Computed values

compound	space group	system	functional	remark	result	experimental value
hexagonal CdTe	P6_3mc, hexagonal	-	PBE	-	calculated band gap 0.9 eV	CdTe (P63mc): band gap 1.47 eV (film, UV-Vis absorption)
L12 AgPt3	Pm-3m	-	PBE	doubtful: it includes the strain energy of another functional's geometry	energy of mixing from Pt and Ag in the Fm-3m structure 27.20 meV/atom	-
monoclinic RbSO2F(001)	P2_1/m, monoclinic	6.8 Å thick film	PBEsol	-	electron affinity 1.9 eV	-
MnP-type NiGe(010)	-	3.5 Å thick film	PET-MAD-S 1.6 (machine-learned potential)	-	surface energy 1.3 J/m2	-